According to r²SCAN, TaNbO5 (C2/m, no. 12) (C2/m order with 0% unlike pairs) has a volume per atom of 17 Å3/atom.

According to r²SCAN, TaNbW2O8 (Pm) (+3% uniaxial strain along [001]) has a volume per atom of 11 Å3/atom.

At the GGA-PBE level, Ge7S2Se5 (C2/m, no. 12) shows a volume per atom of 23 Å3/atom.

According to GGA-PBEsol, Ge3N4 (P31c, no. 159) (+2.4% uniaxial strain along [0001]) has a volume per atom of 13 Å3/atom.

At the optB88-vdW level, zinc-blende SnGe shows a volume per atom of 30 Å3/atom.

At the rev-vdW-DF2 level, TeBr2 (P42/mnm, no. 136) (at 4 GPa) shows a volume per atom of 33 Å3/atom.

According to r2SCAN+rVV10, InAlN2 (P3m1, no. 156) (+1.5% biaxial strain in the (0001) plane) has a volume per atom of 13 Å3/atom.

At the PET-OMat-S (machine-learned potential) level, Sc2FeSe4 (Fd-3m) shows a volume per atom of 24 Å3/atom.

According to PBE+U, Tl2Mn2O3 (P43212, no. 96) has a volume per atom of 17 Å3/atom.

At the PET-OMat-S (machine-learned potential) level, BaFeCoAs2 (I-4m2) shows a volume per atom of 20 Å3/atom.

At the PET-OMAD-S (machine-learned potential) level, Sn2Ge3Si3 (Pm, no. 6) (-2.4% biaxial strain in the (001) plane) shows a volume per atom of 24 Å3/atom.

At the LDA level, CrFeB8 (C2/m, no. 12) shows a volume per atom of 7 Å3/atom.

According to PBE+D3(BJ), Sb2Te3 (Immm, no. 71) has a volume per atom of 31 Å3/atom. When Sb2Te3 (R-3m) is measured, the volume is 31.24 Å³/atom (diffraction).

At the MACE-MPA-0 (machine-learned potential) level, Y2Sc3N5 (C2/m, no. 12) shows a volume per atom of 13 Å3/atom.

According to GGA-PBE, zinc-blende CdS (F-43m, no. 216) (-1% biaxial strain in the (001) plane) has a volume per atom of 26 Å3/atom. In experiments on unstrained CdS (F-43m), the volume is 24.81 Å³/atom (diffraction).

At the MACE-MPA-0 (machine-learned potential) level, Li2MnF4 (Cmmm, no. 65) (-1% biaxial strain in the (001) plane) shows a volume per atom of 12 Å3/atom.

According to MACE-MPA-0 (machine-learned potential), Sc5AlN6 (C2/m, no. 12) (-1% uniaxial strain along [100]) has a volume per atom of 11 Å3/atom.

According to LDA, ZrSn3Se5Te3 (P3m1) has a volume per atom of 27 Å3/atom.

At the GGA-PBEsol level, CdZnSeTe (P3m1, no. 156) shows a volume per atom of 28 Å3/atom.

At the RPBE level, Co2Cu (P4/mmm, no. 123) shows a volume per atom of 14 Å3/atom.

At the GGA-PBEsol level, Fe4Co2PtNi (Amm2, no. 38) (-1.2% uniaxial strain along [100]) shows a volume per atom of 12 Å3/atom.

At the PET-OMat-S (machine-learned potential) level, SnGeSi4 (Imm2, no. 44) (-2.25% biaxial strain in the (001) plane) shows a volume per atom of 23 Å3/atom.

At the GGA-PBEsol level, WSiO4 (Pnna, no. 52) shows a volume per atom of 13 Å3/atom.

At the GGA-PBEsol level, Cd8STe7 (Pmmm) shows a volume per atom of 26 Å3/atom.

According to PET-OMat-S (machine-learned potential), HfTiSi4 (F222, no. 22) has a volume per atom of 15 Å3/atom.

At the GGA-PBE level, HgZnTe2 (R3m, no. 160) shows a volume per atom of 33 Å3/atom.

According to PET-OMat-S (machine-learned potential), TiNbMoAl (F-43m, no. 216) has a volume per atom of 17 Å3/atom.

At the LDA level, Co2Ni2Cu (R3m, no. 160) shows a volume per atom of 10 Å3/atom.

According to GGA-PBE, LaYPt4Ga4 (P4mm, no. 99) has a volume per atom of 19 Å3/atom.

At the GGA-PBE level, NaBiS2 (R-3m) shows a volume per atom of 24 Å3/atom.

At the GGA-PBE level, Rb2Au2I3Cl3 (Fmm2, no. 42) shows a volume per atom of 38 Å3/atom.

At the r²SCAN level, TiNb3Cu6Al2 (P-3m1) shows a volume per atom of 14 Å3/atom.